Simulation summary

When the Mg$_{La}$ defect in LaZn$_{3}$As$_{3}$ (Pnma, #62) (in the growth regime where the defect forms most readily) is calculated with r2SCAN with HSE06 band edges, the formation energy with the Fermi level at midgap is 0.60 eV.
When the Cl$_{O}$ defect in cubic zirconium tungstate (P2$_{1}$3, #198) (4a site at (0.48, 0.48, 0.48)) is calculated with DFT-HSE06, the trap level E$_{t}$ − E$_{v}$ (+/0) is 3.80 eV and the trap depth E$_{c}$ − E$_{t}$ (+/0) is 1.38 eV.
When the C$_{Al}$–C$_{Al}$ center in α-alumina (R$\bar{3}$c, #167) is calculated with DFT-HSE06 (remark: the host may rearrange around C_Al–C_Al(0); C_Al–C_Al(0) may not be converged), the net spin moment at charge 0 is 0 μ_B.
When ordered Hf$_{1.5}$Zr$_{0.5}$Ga (001) (Fmm2, #42) (terminated by 2 Hf over Zr) is calculated with DFT-r2SCAN, the work function Φ is 3.57 eV.
We ran PBE0 on the W$_{Hf}$–V$_{O}$ center in ordered Hf$_{0.5}$Zr$_{0.5}$O$_{2}$ (Pc, #7) (atomically ordered alloy) (remark: some electrons of W_Hf–v_O(-3) may be the host's own; some electrons of W_Hf–v_O(-4) may be the host's own) and found that its trap level E$_{t}$ − E$_{v}$ (3-/4-) is 5.56 eV.
When the Al$_{Hf}$–Sn$_{Hf}$ center in monoclinic hafnium oxide (P2$_{1}$/c, #14) is calculated with DFT-HSE06 (remark: the host may rearrange around Al_Hf–Sn_Hf(+1)), the trap level E$_{t}$ − E$_{v}$ (+/0) is 0.57 eV and the trap depth E$_{c}$ − E$_{t}$ (+/0) is 5.12 eV.
When the Mg$_{Ga}$ defect in BaGaSnH (P3m1, #156) is calculated with DFT-HSE06, the trap level E$_{t}$ − E$_{v}$ (0/-) is 0.00 eV and the trap depth E$_{c}$ − E$_{t}$ (0/-) is 0.82 eV.
When Ag$_{3}$Ga$_{2}$AlSe$_{6}$ (103) (I$\bar{4}$, #82) (terminated by 3 Ag over 3 Se, 3 Ag, 3 Se and GaAl$_{2}$, from the bulk band edges) is calculated with DFT-HSE06, the electron affinity (EA) is 4.26 eV.
When a statistically disordered mixed crystal of Ba$_{1.5}$Sr$_{0.5}$In$_{2}$O$_{5}$ (Ima2, #46) is calculated with DFT-r2SCAN, the mixing energy is 2.8 meV/atom, the alloy interaction parameter is 0.068 eV per shared site, the theoretical density is 6.19 g/cc and the excess volume over the linear Vegard interpolation between end members is 0.1 %.
We ran DFT-r2SCAN on ytterbium phosphate (100) (I4$_{1}$/amd, #141) (terminated by O over YbPO$_{2}$) and found that its surface relaxation Δz of the outer O atoms (relative to the slab center, outward positive) is -0.01 angstrom.
We ran DFT-r2SCAN on B1 chromium nitride and found that its volume per atom is 8.9 Å3/atom. When CrN (Fm-3m) is measured, the volume is 8.92 Å³/atom (diffraction).
When the N$_{i}$ defect in BeCN$_{2}$ (I$\bar{4}$2d, #122) is calculated with r2SCAN with HSE06 band edges, the trap level E$_{t}$ − E$_{v}$ (+/0) is 1.61 eV, the trap depth E$_{c}$ − E$_{t}$ (+/0) is 4.20 eV, the trap level E$_{t}$ − E$_{v}$ (0/-) is 2.00 eV, the trap depth E$_{c}$ − E$_{t}$ (0/-) is 3.81 eV, the trap level E$_{t}$ − E$_{v}$ (-/2-) is 4.22 eV and the trap depth E$_{c}$ − E$_{t}$ (-/2-) is 1.59 eV.
When the N$_{O}$ defect in triclinic CaSi$_{2}$O$_{5}$ (Wyckoff 2i, at 0.48 0.28 0.12 in direct coordinates) is calculated with r2SCAN with HSE06 band edges, the trap level E$_{t}$ − E$_{v}$ (0/-) is 2.02 eV and the trap depth E$_{c}$ − E$_{t}$ (0/-) is 4.92 eV.
We ran DFT-r2SCAN on the (001) surface of Zr2Te (Pnma) (ending in half a plane of Zr over Te) and found that its work function Φ is 3.82 eV.
We ran r2SCAN+U on FeIn(BO$_{3}$)$_{2}$ (10$\bar{1}$4) (R$\bar{3}$, #148) (terminated by O over O and FeInB$_{2}$O$_{2}$) and found that its occupied surface-state level above the bulk VBM is 0.56 eV and its tensile surface stress τ averaged over in-plane directions is 2.0 N/m.
When monoclinic NiCo$_{2}$Se$_{4}$ (20$\bar{1}$) (C2/m, #12) (terminated by Se over Co) is calculated with DFT-r2SCAN, the surface energy per unit area is 0.35 J/m^2.